First-principles data

eulytite (bismuth orthosilicate), Cd replacing Si, 1/6 substitution; DD-PBE0; calculated width of the largest electronic gap close to EF 4.250 eV; calculated electronic gap between occupied and empty levels 0.980 eV; total spin magnetic moment of the cell 2 μ_B; largest atomic spin magnetic moment 0.165 μ_B; vs experimental value: undoped Bi4Si3O12 (I-43d): optical gap = 4.35 eV (single crystal, transmission cut-off wavelength)
wolframite-type InVO4 (space group P2/c), Na substituting for In, 1 in 4; DFT (PBEsol) (remark: doubtful); calculated width of the largest electronic gap close to EF 1.351 eV
Cd2In2O5 (space group R3m); HSE06 hybrid DFT; calculated width of the largest electronic gap close to EF 1.605 eV; calculated electronic gap between occupied and empty levels 1.605 eV
Cd2Hg2SeTe3 (space group P-4m2), Al substituting for Hg, 12.5% Al; HSE06 hybrid DFT; calculated width of the largest electronic gap close to EF 0.542 eV; calculated electronic gap between occupied and empty levels 0.000 eV
ordered Ge0.5Si0.5O2 (space group Cmmm), As replacing O (next to 2 Ge and 1 Si), 1/32 substitution; HSE06 hybrid DFT; calculated width of the largest electronic gap close to EF 2.122 eV; calculated electronic gap between occupied and empty levels 2.122 eV; total spin magnetic moment of the cell 1 μ_B; largest atomic spin magnetic moment 0.388 μ_B
Al5 As2 Ga2 Sb5 (space group R3m); HSE06 hybrid DFT; calculated width of the largest electronic gap close to EF 0.966 eV; calculated electronic gap between occupied and empty levels 0.966 eV
zinc dioxide (space group Pa-3), W replacing Zn, 1/8 substitution; HSE06 hybrid DFT; calculated width of the largest electronic gap close to EF 2.482 eV; calculated electronic gap between occupied and empty levels 2.482 eV; vs experimental value: ZnO2 (Pa-3): band gap = 4.5 eV (nanostructure, optical measurement)
Bi2 O1 S2 (space group Ibam), As replacing Bi, 1/12 substitution; r2SCAN+rVV10; calculated width of the largest electronic gap close to EF 1.530 eV; calculated electronic gap between occupied and empty levels 1.530 eV; vs experimental value: Bi2 O1 S2 (P4/nmm): optical gap = 0.99 eV (from a Tauc plot that assumes a direct transition, at an unstated temperature, by diffuse reflectance, on a powder)